Computed values

Formula, Symmetry, Case, Functional, Remark, Result, measured
palladinite (PdO), -, +3% [001] uniaxial strain, LAK, -, volume per atom 13.3 Å3/atom, unstrained PdO (P42/mmc): volume = 12.23 Å³/atom (diffraction)
AgCoSe₂, "I4̄2d, #122", -, LDA, -, magnetic moment per atom 0.00 μB per atom, -
LiVTe₂, "P6₃/mmc, #194", keeping the LiNbTe₂ lattice, PBEsol, without LO-TO splitting, ω_max(Γ) 309 cm-1, -
Ni₃Ga, "Pm3̄m, #221", -, HSE06, -, volume per atom 11.3 Å3/atom, -
TaAl, "Cmmm, #65", -, LDA, -, E_form -0.23 eV per atom, TaAl (phase not stated): formation enthalpy = -19.2 kcal/mol (298 K)
NaSrCaInBr₆, "R3, #146", keeping the NaCaCdInBr₆ lattice, PBEsol, -, εs 7.9, -
In2AlAsSb2, I-4m2, +4.5% biaxial strain in the (001) plane, PET-OMat-S (machine-learned potential), -, volume per atom 33.3 Å3/atom, -
MgCd2WO6, R3, at 2.5 GPa, DD-RSH-CAM, -, computed E_gap 5.12 eV, -
ScSb₂, "I4/mcm, #140", -, PBEsol, -, C33 83.88 GPa; C44 7.59 GPa; orientationally averaged unscreened plasma frequency 4.069 eV; intraband plasma frequency ωp (E ∥ ab) 3.474 eV; c-axis unscreened plasma energy 5.053 eV; direction-averaged ρλ 13.88 10⁻¹⁶ Ω m², -
Ba₂ZnAu, "P3m1, #156", -, MACE-MPA-0 (machine-learned potential), -, wavenumber of the lowest-lying optical phonon at the Brillouin zone centre (negative if imaginary) 27.57 cm-1, -
NiS₂, "Pnnm, #58", -, PBEsol, -, E_form -0.37 eV per atom, NiS2 (Pa-3): formation enthalpy = -140 kJ/mol (298 K)
SrYRu₂Si₂, "P4mm, #99", keeping the LaYRu₂Si₂ lattice, HSE06, -, electronic density of states near the Fermi level (within about 0.2 eV) 0.543 states/eV per atom, -